spessartine (Al2Mn3Si3O12) / HSE06+D3 (remark: D3 may have made this false) / volume per atom: 9.6 Å³/atom [lab value: volume = 9.78 Å³/atom (156 K, diffraction)]
HgGdCsSe3 (Cmcm, #63) / BEEF-vdW / volume per atom: 34.2 Å³/atom [lab value: volume = 30.58 Å³/atom (153 K, diffraction)]
NbAgO3 (Pbcm, #57) / optB88-vdW / volume per atom: 12.4 Å³/atom [lab value: volume = 12.15 Å³/atom (292 K, diffraction)]
ZrGeTe4 (Cmc21, #36) / vdW-DF3-opt2 / volume per atom: 29.3 Å³/atom [lab value: volume = 29.04 Å³/atom (150 K, diffraction)]
cotunnite-type CaH2 / vdW-DF-cx / volume per atom: 11.6 Å³/atom [lab value: volume = 11.98 Å³/atom (diffraction)]
tetragonal NaBH4 (P42/nmc, #137) / r2SCAN0 / volume per atom: 8.8 Å³/atom
chalcopyrite GaAgSe2 (I-42d, #122) / SCAN / volume per atom: 24.7 Å³/atom [lab value: volume = 24.26 Å³/atom (diffraction)]
SnCs2P2Se6 (P21/c, #14) / HSEsol / volume per atom: 33.0 Å³/atom [lab value: volume = 32.97 Å³/atom (293 K, diffraction)]
SnZrS3 (Pnma, #62) / revPBE (remark: it relaxed far from the starting structure) / volume per atom: 36.7 Å³/atom [lab value: volume = 23.63 Å³/atom (295 K, diffraction)]
Fe4CaSb12 skutterudite / revPBE / volume per atom: 23.3 Å³/atom
V4KO10 (Cmcm, #63) / PBE+D3 / volume per atom: 13.3 Å³/atom [lab value: volume = 13.26 Å³/atom (diffraction)]
C11b CuHf2 / PET-MAD (a learned potential that was trained on r2SCAN), at its own relaxed structure and not DFT's / volume per atom: 18.4 Å³/atom [lab value: volume = 18.64 Å³/atom (diffraction)]
defect chalcopyrite Ga2HgS4 / optB86b-vdW / volume per atom: 22.6 Å³/atom [lab value: volume = 22.21 Å³/atom (diffraction)]
vacancy-ordered double perovskite Rb2SnBr6 (Fm-3m) / hybrid DFT (HSE06) / volume per atom: 36.2 Å³/atom
Ni12LaB6 (Cmc21, #36) / HSE06+D3 / volume per atom: 9.7 Å³/atom [lab value: volume = 10.37 Å³/atom (diffraction)]
Ni31Si12 (P321, #150) / optB88-vdW / volume per atom: 11.1 Å³/atom [lab value: volume = 11.01 Å³/atom (diffraction)]
CsCl-type RhHo / r2SCANh / volume per atom: 19.2 Å³/atom [lab value: volume = 19.44 Å³/atom (diffraction)]
hcp Mg / optB86b-vdW / volume per atom: 22.7 Å³/atom [lab value: volume = 23.24 Å³/atom (diffraction)]
full-Heusler VRu2Si / hybrid DFT (HSE06) / volume per atom: 12.7 Å³/atom
AgAsSe2 (R-3m, #166) / HSEsol / volume per atom: 20.7 Å³/atom [lab value: volume = 22.54 Å³/atom (diffraction)]
Au2Lu (I4/mmm, #139) / HSE06+D3 / volume per atom: 19.0 Å³/atom
ilmenite-type TiMnO3 / vdW-DF-cx / volume per atom: 10.6 Å³/atom [lab value: volume = 10.89 Å³/atom (diffraction)]
NbN (Fm-3m, #225) / HSE06+D3 / volume per atom: 10.2 Å³/atom [lab value: volume = 10.57 Å³/atom (diffraction)]
bytízite (Cu3SbSe3) / RPBE / volume per atom: 22.3 Å³/atom [lab value: volume = 20.70 Å³/atom (diffraction)]